Calculated properties

La3SnO in R-3m, Cl substituting for O, 1 in 7
functional: HSE03
electronic DOS in a window of about ±0.4 eV centered on the Fermi energy: 0.809 states/eV per atom

ordered Hf0.5Ti1.5CN in No. 47
functional: DFT-LDA
electronic DOS in a window of about ±0.4 eV centered on the Fermi energy: 0.306 states/eV per atom

ordered Hf0.2Ti0.8SeTe in No. 156, neutral vacant Se site (site 1 of 5), 45 atoms/cell
functional: rev-vdW-DF2
electronic DOS in a window of about ±0.4 eV centered on the Fermi energy: 0.552 states/eV per atom

GaBaSbF in No. 129, neutral vacant F site, 32 atoms/cell
functional: HSE06 hybrid DFT
electronic DOS in a window of about ±0.4 eV centered on the Fermi energy: 0.225 states/eV per atom

OsRb2F6 in No. 164
functional: DFT-LDA
electronic DOS in a window of about ±0.4 eV centered on the Fermi energy: 0.466 states/eV per atom
spin polarization near the Fermi level: -96.74 %
largest atomic spin magnetic moment: 1.401 μB

W2Mo7Pt3 in Pm
functional: r2SCAN meta-GGA
electronic DOS in a window of about ±0.4 eV centered on the Fermi energy: 0.788 states/eV per atom

Ni6Fe5Si in No. 12, neutral vacant Ni site (next to 7 Fe, 4 Ni and 1 Si), 24 atoms/cell
functional: HSEsol
electronic DOS in a window of about ±0.4 eV centered on the Fermi energy: 0.337 states/eV per atom
spin polarization near the Fermi level: -35.04 %
total spin magnetic moment of the cell: 37.09 μB
largest atomic spin magnetic moment: 3.276 μB

Ti2V2C3N in R-3m, neutral V vacancy, 32-atom cell
functional: GGA-PBEsol
electronic DOS in a window of about ±0.4 eV centered on the Fermi energy: 0.330 states/eV per atom

Al4Ni3Ru3Nb2 in No. 1
functional: optB86b-vdW
electronic DOS in a window of about ±0.4 eV centered on the Fermi energy: 0.561 states/eV per atom

Pd3Se2 in No. 155, neutral native Se interstitial, 45 atoms/cell
functional: HSE06 hybrid DFT
electronic DOS in a window of about ±0.4 eV centered on the Fermi energy: 0.346 states/eV per atom

Fe2TiZr3As3 in No. 38
functional: r2SCAN meta-GGA
electronic DOS in a window of about ±0.4 eV centered on the Fermi energy: 0.575 states/eV per atom
spin polarization near the Fermi level: -31.57 %
G_Hill: 75.75 GPa
E_VRH: 192.8 GPa
largest atomic spin magnetic moment: 2.422 μB
ΔH_mix relative to Ti4Fe2As3 (Amm2) and Zr4Fe2As3 (Amm2): -64.57 meV atom⁻¹

Ta3Nb3Pt2 in R32, neutral Nb vacancy, 32-atom cell
functional: OFR2
electronic DOS in a window of about ±0.4 eV centered on the Fermi energy: 0.906 states/eV per atom

Mg4YCu2 in R-3m, neutral C interstitial, 28-atom cell
functional: GGA-PBEsol
electronic DOS in a window of about ±0.4 eV centered on the Fermi energy: 0.386 states/eV per atom

ordered TaMoS2.5Se1.5 in No. 156, substitutional Nb on the Ta site (next to 3 S and 3 Se), 1/6 substitution
functional: DFT-LDA
electronic DOS in a window of about ±0.4 eV centered on the Fermi energy: 0.377 states/eV per atom

Sn8Cu7Au in No. 164
functional: r2SCAN+rVV10
electronic DOS in a window of about ±0.4 eV centered on the Fermi energy: 0.305 states/eV per atom

Y8Sb3Te4 in C2/m, Nb substituting for Sb (site 1 of 2), 1 in 6
functional: HSE06 hybrid DFT
remark: doubtful: the average over energy may be far from the value at the Fermi level itself, and can even change the other way
electronic DOS in a window of about ±0.4 eV centered on the Fermi energy: 0.406 states/eV per atom

SnAg2BeSe4 in No. 121
functional: GGA-PBEsol
electronic DOS in a window of about ±0.4 eV centered on the Fermi energy: 0.191 states/eV per atom

VMoW2Se8 in No. 25, substitutional Sb on the W site (site 2 of 2), 1/4 substitution
functional: DFT-LDA
electronic DOS in a window of about ±0.4 eV centered on the Fermi energy: 0.484 states/eV per atom

Sn2GaPd9 in No. 107
functional: GGA-PBEsol
electronic DOS in a window of about ±0.4 eV centered on the Fermi energy: 0.419 states/eV per atom

PtRhIr2 in No. 123, neutral Pt antisite on the Rh site, 32 atoms/cell
functional: GGA-PBEsol
electronic DOS in a window of about ±0.4 eV centered on the Fermi energy: 1.280 states/eV per atom

Co3TeO6 in No. 146
functional: GAM
remark: not the ground state
electronic DOS in a window of about ±0.4 eV centered on the Fermi energy: 0.807 states/eV per atom
spin polarization near the Fermi level: -98.01 %
largest atomic spin magnetic moment: 2.622 μB
expt.: ordered moment 2.87 μB (for Co, 1.5 K, neutron powder diffraction)

Mg6Ba2Ge3 in No. 157
functional: HSE06 hybrid DFT
electronic DOS in a window of about ±0.4 eV centered on the Fermi energy: 0.318 states/eV per atom

Sc6N5 in No. 12, neutral vacant N site (site 3 of 3), 33 atoms/cell
functional: optB86b-vdW
electronic DOS in a window of about ±0.4 eV centered on the Fermi energy: 0.298 states/eV per atom

NbTa2CN2 in No. 156, substitutional O on the N site (next to 6 Ta), 1/8 substitution
functional: MS-PBEl
electronic DOS in a window of about ±0.4 eV centered on the Fermi energy: 0.344 states/eV per atom

NbTa3Hf3C7 in No. 1, substitutional B on the C site (site 4 of 7), 1/14 substitution
functional: r2SCAN+SOC
electronic DOS in a window of about ±0.4 eV centered on the Fermi energy: 0.251 states/eV per atom

Sc2V2Ge2N in I4/mmm, Sn substituting for Ge, 1 in 10
functional: HISS
remark: doubtful: the cell isn't fully relaxed
electronic DOS in a window of about ±0.4 eV centered on the Fermi energy: 0.388 states/eV per atom

SnCuZr in No. 157, neutral vacant Sn site (6-fold site), 27 atoms/cell
functional: r2SCAN+SOC
electronic DOS in a window of about ±0.4 eV centered on the Fermi energy: 0.491 states/eV per atom

Ga2Hf5C3 in No. 12, neutral vacant C site (site 1 of 2), 30 atoms/cell
functional: GGA-PBEsol
electronic DOS in a window of about ±0.4 eV centered on the Fermi energy: 0.347 states/eV per atom

AuAg3Y2Mg2 in No. 107
functional: GGA-PBEsol
electronic DOS in a window of about ±0.4 eV centered on the Fermi energy: 0.583 states/eV per atom
G_Hill: 28.60 GPa
E_VRH: 75.94 GPa
highest Γ-point phonon frequency of the simulation cell: 223.7 cm-1
ΔH_mix relative to MgYAu2 (P4/mmm) and MgYAg2 (P4/mmm): -6.434 meV atom⁻¹
Poisson's ratio (Voigt–Reuss–Hill average): 0.328

ordered Mg0.5Zn0.5Ag in No. 225, substitutional Au on the Mg site, 1/8 substitution
functional: DFT-LDA
electronic DOS in a window of about ±0.4 eV centered on the Fermi energy: 0.278 states/eV per atom

NiCo2Al12 in No. 12
functional: vdW-DF2
electronic DOS in a window of about ±0.4 eV centered on the Fermi energy: 0.376 states/eV per atom

Sr3TiFe2O9 in P-3m1, neutral Sr vacancy (site 2 of 2), 45-atom cell
functional: mTASK
electronic DOS in a window of about ±0.4 eV centered on the Fermi energy: 0.165 states/eV per atom
spin polarization near the Fermi level: 11.28 %
total spin magnetic moment of the cell: 22.04 μB
largest atomic spin magnetic moment: 4.003 μB